Simulation summary

We ran DFT (PBEsol) on palmierite-type Ba3Nb2O8 (-1% biaxial strain in the (10-10) plane) and found that its computed smallest valence-to-conduction band gap at the same k-point is 4.729 eV.
We ran HSE06 hybrid DFT on trigonal Ba1 O6 Pd1 Sb1 (P312) and found that its mean atomic volume is 15.4 Å³ per atom.
We ran r2SCAN meta-GGA on orthorhombic Al1 As1 B1 Sb1 (Pmm2) (+0.5% biaxial strain in the (001) plane) (remark: without LO-TO splitting) and found that its maximum zone-center phonon frequency (no LO-TO splitting) is 563 cm^-1.
When trigonal Ba2 La1 S3 (P-3m1) (on the lattice of Ca2LaS3) is calculated with r2SCAN meta-GGA, the mean NN distance is 2.849 Å and the Ba-site bond length averaged over the 6 nearest neighbours is 2.931 Å.
We ran HSEsol on KTaO3 (Pm-3m) (+3.6% shear strain between [001] and [110]) (remark: without LO-TO splitting) and found that its maximum zone-center phonon frequency (no LO-TO splitting) is 564 cm^-1. Experiment gives unstrained KTaO3 (Pm-3m) a highest zone-centre phonon of 543 cm⁻¹ (powder, 300 K, infrared reflectivity).
When α-germanium(II) telluride (R3m) (-2.4% biaxial strain in the (10-10) plane) is calculated with DFT-LDA, the mean atomic volume is 24.9 Å³ per atom. Measurements on unstrained GeTe (Fm-3m) find a volume of 27.27 Å³/atom (diffraction).
We ran PET-OMAD-S (machine-learned potential) on In3AsS3 (Cm) and found that its ΔHf is -0.42 eV per atom.
We ran r2SCAN meta-GGA on CuYGe (P63mc) (remark: doubtful) and found that its c33 is 115.7 GPa, its c44 is 59.73 GPa, its Hill-averaged Poisson ratio is 0.238, its aggregate compressional wave velocity VP is 5.225 km/s, its polycrystalline transverse sound velocity is 3.064 km/s and its Debye temperature from elastic constants is 378.2 K.
When Cr3Co4Ge2 (P-3m1) is calculated with DFT (PBEsol), the ΔHf is -0.05 eV per atom.
When trigonal Al7 Ga1 Sb8 (P3m1) is calculated with PET-OMAD-S (machine-learned potential), the incompressibility is 51 GPa.
We ran DFT (PBEsol) on rhombohedral Ag6 S6 Te1 (R-3m) and found that its incompressibility is 71 GPa.
We ran MACE-MPA-0 (machine-learned potential) on monoclinic Al1 As1 P1 Tl1 (Cc) and found that its lowest zone-centre optic mode frequency (negative when imaginary) is 53.19 cm^-1.
When tetragonal Ba3 S4 Sr1 (P4/mmm) is calculated with DFT (PBEsol), the mean atomic volume is 30.7 Å³ per atom.
When trigonal Bi1 Mg2 Sb1 Sr1 (P3m1) is calculated with WC, the electron effective mass m* is 0.09 m₀.
We ran PBEsol+SOC on tetragonal Co3 Ni2 Rh1 (P4/mmm) and found that its magnetization M is 1.18 Bohr magnetons per atom.
We ran LAK on ZrTaTi2Ge2 (P4mm) and found that its density of states within about 0.2 eV of the Fermi energy is 0.669 states/eV per atom.